Computed values

With PBEsol, we obtain for GaAl3O6 [R-3] (+1% biaxial strain in the (0001) plane) (remark: without LO-TO splitting) a highest-frequency Γ mode without LO–TO splitting of 690 cm-1.

With PBE, we obtain for PbSnSTe [P4/mmm] (remark: without LO-TO splitting) a highest-frequency Γ mode without LO–TO splitting of 99 cm-1.

Calculations on rhombohedral TaVSe2 [#166] with SevenNet-l3i5 (machine-learned potential) (remark: doubtful: it relaxed to a cell whose proportions differ from the given one's by over 8%; without LO-TO splitting) yield a highest-frequency Γ mode without LO–TO splitting of 227 cm-1.

Calculations on trigonal InAl2 [#164] with PBE (remark: without LO-TO splitting) yield a highest-frequency Γ mode without LO–TO splitting of 244 cm-1.

Calculations on rhombohedral LiScS2 [#166] (-3% (0001) biaxial strain, out-of-plane dimension fixed) with PET-OMAD-S+D3(BJ) (machine-learned potential) (remark: without LO-TO splitting) yield a highest-frequency Γ mode without LO–TO splitting of 404 cm-1.

Calculations on rhombohedral InAlO3 [#155] with r²SCAN (remark: without LO-TO splitting) yield a highest-frequency Γ mode without LO–TO splitting of 693 cm-1.

With MACE-MPA-0 (machine-learned potential), we obtain for monoclinic ordered HgTe0.25S0.25Se0.5 [#6] (remark: without LO-TO splitting) a highest-frequency Γ mode without LO–TO splitting of 209 cm-1.

Calculations on tetragonal Fe8Co7Pd [#123] with EAM (force field) (remark: without LO-TO splitting) yield a highest-frequency Γ mode without LO–TO splitting of 287 cm-1.

Calculations on orthorhombic Sc2AlN3 [#71] (under +2.25% shear between [001] and [100]) with PET-OMAD-S (machine-learned potential) (remark: without LO-TO splitting) yield a highest-frequency Γ mode without LO–TO splitting of 639 cm-1.

Calculations on monoclinic ordered Zr0.25Ti0.75O2 [#10] (-1% (010) biaxial strain) with PBEsol (remark: without LO-TO splitting) yield a highest-frequency Γ mode without LO–TO splitting of 808 cm-1.

With PET-OMAD-S (machine-learned potential), we obtain for tetragonal WCrO6 [#99] (remark: without LO-TO splitting) a highest-frequency Γ mode without LO–TO splitting of 1033 cm-1.

With PBE, we obtain for 4H-SiC [#186] (P = 5 GPa) (remark: without LO-TO splitting) a highest-frequency Γ mode without LO–TO splitting of 916 cm-1. When SiC (3-layer polytype, F-43m) at ambient pressure is measured, the highest zone-centre phonon is 795 cm⁻¹ (Raman).

With PET-MAD-S 1.6 (machine-learned potential), we obtain for B1 VC (P = 10 GPa) (remark: without LO-TO splitting) a highest-frequency Γ mode without LO–TO splitting of 565 cm-1.

Calculations on orthorhombic Hf2TaTiO8 [#25] with SevenNet-l3i5 (machine-learned potential) (remark: without LO-TO splitting) yield a highest-frequency Γ mode without LO–TO splitting of 692 cm-1.

Calculations on hexagonal BaO [#194] with PBE (remark: without LO-TO splitting) yield a highest-frequency Γ mode without LO–TO splitting of 241 cm-1. In the lab, BaO (Fm-3m) shows a highest zone-centre phonon of 146 cm⁻¹ (infrared TO mode).

Calculations on tetragonal NaReS4 [#141] with SevenNet-0 (machine-learned potential) (remark: doubtful: it relaxed to a cell whose proportions differ from the given one's by over 8%; without LO-TO splitting) yield a highest-frequency Γ mode without LO–TO splitting of 497 cm-1.